First-principles data

compound & space group & functional & λ$_{ep}$ (r2SCAN) & observed \\
\hline
hexagonal ScMgPd & P-62m, No. 189 & linear response in r2SCAN & 0.67 & - \\
SrPtAl2 & Cmcm & linear response in r2SCAN & 0.37 & - \\
RbK7ZnSn & P3m1 & linear response in r2SCAN & 0.11 & - \\
PtCuBe2 & I4/mmm & linear response in r2SCAN & 0.56 & - \\
Th2RhAu & P21/m & linear response in r2SCAN & 0.55 & - \\
tetragonal La$_2$RhBi$_4$ & P-4m2, No. 115 & linear response in r2SCAN & 1.46 & - \\
tetragonal Pd$_3$Cd & I4/mmm, No. 139 & linear response in r2SCAN & 0.16 & - \\
LaPt3Si & P4mm & linear response in r2SCAN & 0.57 & - \\
hexagonal HfAs & P6$_3$/mmc, No. 194 & linear response in r2SCAN & 0.40 & - \\
B2 TiRu & - & linear response in r2SCAN & 0.13 & - \\
monoclinic Y$_3$Sc$_6$Tl$_2$PbC$_3$ & C2/m, No. 12 & linear response in r2SCAN & 0.11 & - \\
tetragonal ScBeSi$_2$ & I4/mmm, No. 139 & linear response in r2SCAN & 0.49 & - \\
tetragonal Lu$_2$RuZn & P4/mmm, No. 123 & linear response in r2SCAN & 0.40 & - \\
cubic Ac$_4$Bi$_3$Po & Pm-3m, No. 221 & linear response in r2SCAN & 0.19 & - \\
rock-salt zirconium nitride & - & linear response in r2SCAN & 0.84 & electron–phonon coupling constant 0.6266 (by McMillan's formula) \\
cubic Lu$_2$RhIr & Fm-3m, No. 225 & linear response in r2SCAN & 0.06 & - \\
trigonal LaTh$_2$ & P-3m1, No. 164 & linear response in r2SCAN & 1.34 & - \\
hexagonal CaCuSi & P-6m2, No. 187 & linear response in r2SCAN & 0.35 & - \\
TiSiS & P4/nmm & linear response in r2SCAN & 0.13 & - \\
cubic RaBa & Pm-3m, No. 221 & linear response in r2SCAN & 0.22 & - \\
tetragonal Th$_2$Hg & I4/mcm, No. 140 & linear response in r2SCAN & 0.59 & - \\
rhombohedral Li$_2$BaCd$_2$Ge$_2$ & R-3m, No. 166 & linear response in r2SCAN & 0.34 & - \\
orthorhombic Zr$_2$Nb$_2$MoAl & Cmcm, No. 63 & linear response in r2SCAN & 0.93 & - \\
L10 PdHg & - & linear response in r2SCAN & 0.16 & - \\
trigonal LiTa$_2$S$_4$ & P-3m1, No. 164 & linear response in r2SCAN & 0.66 & - \\
tetragonal SrSn$_3$ & P4mm, No. 99 & linear response in r2SCAN & 0.74 & - \\
tetragonal LaCuAl$_4$Si$_2$ & P4/mmm, No. 123 & linear response in r2SCAN & 0.60 & - \\
orthorhombic Ba$_3$SrPb$_3$Si & Imm2, No. 44 & linear response in r2SCAN & 0.20 & - \\
orthorhombic Ac$_3$Rh$_2$Au$_2$ & Cmmm, No. 65 & linear response in r2SCAN & 0.63 & - \\
tetragonal CoCuBe$_2$ & I4/mmm, No. 139 & linear response in r2SCAN & 0.26 & - \\
cubic LaRhH$_3$ & Pm-3m, No. 221 & linear response in r2SCAN & 0.63 & - \\
tetragonal ScZr & P4/mmm, No. 123 & linear response in r2SCAN & 0.79 & - \\